First-principles data

## tetragonal Zr₃Co₂Cu (No. 123)
EAM (force field) results
incompressibility: 126 GPa

## MnAl (Pm-3m), Co substituting for Al, 1 in 16
DFT-r2SCAN results
average DOS within approximately ±0.4 eV of the Fermi level: 0.503 states/eV per atom
spin polarization near EF: -35.62 %
total spin moment ms of the cell: 55.08 μ_B
maximum local spin moment: 3.507 μ_B

## rhombohedral IrRh₂Pt (101̄0) surface (No. 166), 7.8 Å slab
DFT-r2SCAN results
work function φ: 5.20 eV

## B-Ta₂O₅, Sb atom occupying a Ta lattice site (Sb_{Ta}), sublattice concentration 1/8
DFT-PBEsol results
substitutional energy: 5.38 eV

## La2AgSn2 (P4/mbm), (100) surface, 11.4 Å film
rMS-RPBEl results
remark: doubtful: it includes the strain energy of another functional's geometry
surface energy σ: 0.88 J/m2

## tetragonal Gd₂AgZn (110) surface (No. 123), 7.6 Å slab
CHGNet 0.3.0 (machine-learned potential) results
surface energy σ: 0.55 J/m2

## monoclinic Ca₆SeTe₅ (No. 12)
HISS results
calculated electronic band gap: 2.72 eV

## tetragonal Cu₅SnAs (No. 123), P atom occupying an As lattice site (P_{As}), sublattice concentration 1/4
DFT-HSE06 results
average DOS within approximately ±0.4 eV of the Fermi level: 0.206 states/eV per atom

## hexagonal Pt₂Te (No. 194)
WC results
average DOS within approximately ±0.2 eV of the Fermi level: 0.483 states/eV per atom

## Ba2Mg4InGa3 (P-4m2)
AM05 results
average DOS within approximately ±0.4 eV of the Fermi level: 0.645 states/eV per atom

## orthorhombic Ba₃SiO (No. 62)
DFT-PBEsol results
mean atomic volume: 29.6 Å3/atom

## cubic Cu₇Zn (No. 225), neutral antisite Cu on the Zn sublattice (Cu_{Zn}), 32 atoms/cell
DFT-HSE06 results
average DOS within approximately ±0.4 eV of the Fermi level: 0.222 states/eV per atom

## IrRh (Pmmn)
rev-vdW-DF2 results
average DOS within approximately ±0.2 eV of the Fermi level: 1.106 states/eV per atom

## monoclinic Sn₂PtS₅Se (No. 8), freestanding sheet, 2 monolayers
r2SCAN+D3(BJ) results
⟨dNN⟩: 2.472 Å
thickness d from the bottommost to the topmost atom: 8.827 Å
mean layer spacing: 5.848 Å

## cubic Sr₃Nb₄O₁₂ (No. 204), neutral vacancy on the Sr sublattice (V_{Sr}), 38-atom cell, μi = μi(pure element)
MACE-MPA-0 (machine-learned potential) results
formation enthalpy: 3.01 eV

## Mn5ZnGa2 (I4/mmm)
HSE12 results
net magnetization: 2.30 μB/atom

## monoclinic CsRbPdSe₂ (No. 12)
DFT-r2SCAN results
calculated electronic band gap: 1.12 eV

## orthorhombic Pb₂SeTe (No. 31)
SevenNet-l3i5 (machine-learned potential) results
mean atomic volume: 32.9 Å3/atom

## hexagonal GdGa₂ (No. 191)
DFT-PBEsol results
E_form: -0.70 eV atom⁻¹
observed: formation enthalpy -218.4 kJ/mol, or -0.7545 eV/atom (high-temperature direct synthesis calorimetry)

## tetragonal TiV₅Sb₂ (No. 115), neutral interstitial H (Hᵢ), 32 atoms/cell
DFT (LDA) results
average DOS within approximately ±0.4 eV of the Fermi level: 1.072 states/eV per atom

## cubic YIn₃N₄ (No. 221), neutral vacancy on the In sublattice (V_{In}), 32 atoms/cell
DFT-PBEsol results
average DOS within approximately ±0.4 eV of the Fermi level: 0.563 states/eV per atom

## Ra2MgF6 (I4/mmm), (100) surface, 8.2 Å film
r2SCAN+D4+SOC results
valence band maximum below the vacuum level: 7.42 eV

## monoclinic MgZnO₂ (No. 10)
DFT-r2SCAN results
a: 5.186 Å
b lattice parameter: 2.999 Å
unit-cell edge length c: 9.936 Å

## cubic Pd₇Ge (No. 225), Ga atom occupying a Ge lattice site (Ga_{Ge}), sublattice concentration 1/4
SCAN+rVV10 results
remark: doubtful: it includes the strain energy of another functional's geometry
substitutional energy: -0.29 eV

## Na₂Li₂PbSb₂, film with its surfaces parallel to the (101̄1) planes, roughly 8 angstroms thick, using the ordered phase's crystallographic axes, outermost lithium atoms replaced by copper
DFT-r2SCAN results
valence band maximum below the vacuum level: 3.98 eV

## orthorhombic Rb₂ZnGe (No. 63), neutral Rb self-interstitial (Rbᵢ), 32-atom cell, μi = μi(pure element)
PET-OMat-S (machine-learned potential) results
formation enthalpy: 1.59 eV

## rhombohedral RuRh₂Co (No. 166)
DFT-PBEsol results
remark: without LO-TO splitting
highest optical phonon frequency at Γ: 261 cm⁻¹

## tetragonal SrAgGa₆ (No. 123)
PET-OMAD-S (machine-learned potential) results
Hill shear modulus: 19.00 GPa
isotropic Young's modulus in the Voigt–Reuss–Hill (VRH) scheme: 51.29 GPa
single-crystal elastic constant C11: 77.66 GPa
single-crystal elastic constant C12: 45.08 GPa
single-crystal elastic constant C13: 43.57 GPa
single-crystal elastic constant C33: 95.30 GPa

## Fe7Co5Pd2 (P4/mmm), Zn substituting for Fe (site 3 of 4), 14.3% Zn
DFT-PBEsol results
a: 2.762 Å
unit-cell edge length c: 21.48 Å
mean distance between the dopant and its 13 nearest neighbours: 2.653 Å
ΔV/V (per-atom volumes): 0.536 %

## rhombohedral YScN₂ (No. 166), neutral vacancy on the N sublattice (V_{N}), 28 atoms/cell
r2SCAN+rVV10 results
calculated largest Eg near the Fermi energy: 0.732 eV
calculated E_LUMO − E_HOMO: 0.000 eV

## monoclinic In₂Ga₂NSb₃ (No. 5)
DFT-HSE06 results
calculated E_LUMO − E_HOMO: 0.000 eV

## monoclinic La₃CuO₆ (No. 10)
DFT-PBEsol results
directionally averaged hole effective mass (harmonic mean): 2.383 m0
Hill shear modulus: 54.57 GPa
isotropic Young's modulus in the Voigt–Reuss–Hill (VRH) scheme: 143.6 GPa
Poisson's ratio (Hill): 0.316
polycrystalline longitudinal sound velocity: 5.543 km s⁻¹